Calculated properties

Task: estimate the r²SCAN result for a (0 0 1) slab of Sc-Hf-Zr compound Sc3Hf4Zr4 [Immm] (17.4 Å thick film).
Answer: work function 3.35 eV

Task: estimate the r²SCAN result for YZrGe [I4/mmm].
Answer: lattice constant a 4.152 Å and lattice constant c 15.97 Å

Q: What does r²SCAN give for the Ca-Pt-Ga compound Ca3Pt4Ga2 [C2/m]?
A: The shortest distance between two atoms is 2.498 Å.

Q: What does r²SCAN give for a neutral cobalt vacancy defect (next to 11 Co and 1 Pt) in Co-Pt compound Co8Pt [I4/mmm] (supercell size: 27 atoms)?
A: The density of states within about 0.4 eV of the Fermi level is 0.805 states/eV per atom, the spin polarisation near the Fermi level is -65.08 %, the net spin moment of the cell is 45.06 μB and the largest spin moment on one atom is 2.061 μB.

Q: What does r2SCAN+rVV10 give for copper substituting for palladium in Co-Pd-Ni compound CoPdNi2 [P-6m2] (on 1 of 9 sublattice sites)?
A: The density of states within about 0.4 eV of the Fermi level is 1.038 states/eV per atom, the spin polarisation near the Fermi level is -68.16 % and the largest spin moment on one atom is 2.091 μB.

Task: estimate the PBEsol result for the yttrium indium sulfide Y3InS [Cmcm].
Answer: density of states within about 0.2 eV of the Fermi level 0.772 states/eV per atom, shear modulus (Hill average) 38.71 GPa, Young's modulus (Hill average) 98.30 GPa, Poisson's ratio (Hill average) 0.270, longitudinal speed of sound in a polycrystal 4.763 km/s and transverse speed of sound in a polycrystal 2.675 km/s

Q: What does BEEF-vdW give for Ga2NP [Cm]?
A: The theoretical gap between filled and empty levels is 0.048 eV.

Task: estimate the PBEsol result for aluminum substituting for tin in Ti-Zn-Sn compound Ti2ZnSn [P4/mmm] (on 1 of 8 sublattice sites).
Answer: substitution energy 0.05 eV

Task: estimate the r2SCAN+rVV10 result for a two-dimensional structure of indium gallium sulfide InGaS2 [Cm] (thickness of 3 layers) (remark: doubtful).
Answer: electron affinity 3.55 eV

Task: estimate the r²SCAN result for the neutral nitrogen interstitial in strontium magnesium zinc silicide Sr2MgZn4Si3 [P-4m2] (pure-element reservoirs, 30-atom supercell).
Answer: formation energy -0.10 eV

Task: estimate the r²SCAN result for a (10-10) slab of potassium hexafluorouranate(IV) [P-62m] (11.3 Å thick film).
Answer: theoretical band gap 0.64 eV

Task: estimate the BEEF-vdW result for a (10-10)-oriented slab of Lu-Ag-Sn compound LuAgSn (ca. 8 Å thick).
Answer: density of states within about 0.2 eV of the Fermi level 0.640 states/eV per atom

Task: estimate the PBEsol result for the strontium oxide Sr5O4 [I4/m].
Answer: theoretical band gap 0.00 eV

Q: What does r2SCAN+D3(BJ) give for a Ra2GeO4(0 0 1) slab [I4/mmm] (20.0 Å thick film)?
A: The surface energy is 0.43 J/m2.

Q: What does HSE06 give for a (11-20) film of Hf2ZnN (about 10 Å thick (on the ordered crystal's own axes), with Mg for the outermost Zn)?
A: The work function is 3.44 eV.

Task: estimate the MS-PBEl result for a neutral N interstitial in WAlN2 [P3m1] (32-atom cell, from the pure elements) (remark: doubtful: it includes the strain energy of another functional's geometry).
Answer: formation energy 1.62 eV

Task: estimate the CHGNet 0.3.0 (machine-learned potential) result for the titanium vanadium oxide Ti2VO6 [Pnnm].
Answer: shear modulus (Hill average) 26.73 GPa, Young's modulus (Hill average) 73.96 GPa, Poisson's ratio (Hill average) 0.384, longitudinal speed of sound in a polycrystal 5.975 km/s, transverse speed of sound in a polycrystal 2.596 km/s and elastic Debye temperature 389.1 K

Task: estimate the r2SCAN+SOC result for a CdCu2SiS2Se2(1 1 0) slab [Fmm2] (13.9 Å thick film) (remark: doubtful: it includes the strain energy of another functional's geometry).
Answer: surface energy 0.64 J/m2

Q: What does LDA give for a (10-10) slab of Ti-Ni-Al compound Ti2NiAl3 [P6_3/mmc] (8.8 Å thick film)?
A: The net magnetic moment is 0.09 μB/atom.

Task: estimate the DD-RSH-CAM result for Cd substituting for Ga in BaGaBO3F2 [P63/m] (1 in 6).
Answer: theoretical widest gap near the Fermi level 6.559 eV, theoretical gap between filled and empty levels 0.000 eV, net spin moment of the cell 1 μB and largest spin moment on one atom 0.266 μB

Q: What does HSE06 give for D1a Ni4Mo?
A: The theoretical band gap is 0.00 eV.
When it is measured, the band gap is 0 eV (metallic, no gap).

Task: estimate the LDA result for Cs2TeI4 [I4/mmm].
Answer: theoretical widest gap near the Fermi level 1.393 eV and theoretical gap between filled and empty levels 1.393 eV

Q: What does PBEsol give for the Ca-Mg-Zn compound Ca2Mg3Zn [P6_3/mmc]?
A: The formation energy is -0.15 eV/atom.

Task: estimate the HSE06 result for a (1 0 1) slab of Ag-Cu compound Ag3Cu2 [P4/nmm] (11.2 Å thick film) (remark: doubtful: it includes the strain energy of another functional's geometry).
Answer: surface energy 1.03 J/m2

Q: What does vdW-DF-C09 give for a (1 0 0) slab of hafnium niobium silicide HfNb2Si2 [P4/mbm] (13.6 Å thick film)?
A: The work function is 3.86 eV.

Q: What does WC give for the lithium zinc silicide Li2ZnSi [F-43m]?
A: The theoretical gap between filled and empty levels is 0.163 eV.

Task: estimate the vdW-DF-cx result for a neutral cesium vacancy defect in Cs2TeCl4Br2 [I4/mmm] (supercell size: 36 atoms) (remark: doubtful: the moment doesn't fit the electron count, so bands are partly filled on this k-mesh).
Answer: net spin moment of the cell 0.648 μB and largest spin moment on one atom 0.033 μB

Q: What does PET-OMAD-S (machine-learned potential) give for Pd2Ti4Si3Ge [Amm2]?
A: The volume is 14.7 Å³/atom.

Q: What does optB88-vdW give for gallium substituting for titanium (site 2 of 2) in lanthanum titanium oxide La4Ti3O12 [R-3] (on 1 of 6 sublattice sites)?
A: The theoretical widest gap near the Fermi level is 2.866 eV and the theoretical gap between filled and empty levels is 0.000 eV.
In the lab, La4Ti3O12 (R-3) shows an optical gap of 3.9 eV (at an unstated temperature, from a diffuse-reflectance Tauc plot, on a powder).

Task: estimate the TASK result for a (10-10) slab of Sr-Pt-Zn compound SrPtZn [P-62m] (12.5 Å thick film).
Answer: density of states within about 0.2 eV of the Fermi level 0.256 states/eV per atom

Task: estimate the GW (G0W0 from r2SCAN) result for aluminum nitride [P-6m2].
Answer: theoretical band gap 3.47 eV
As measured, AlN (phase not stated) has a band gap of 6.2 eV (298 K, second group's measurement, ±0.1 eV, optical absorption).

Q: What does HSE06 give for a two-dimensional structure of MoWS2Se2?
A: The theoretical widest gap near the Fermi level is 2.201 eV and the theoretical gap between filled and empty levels is 2.201 eV.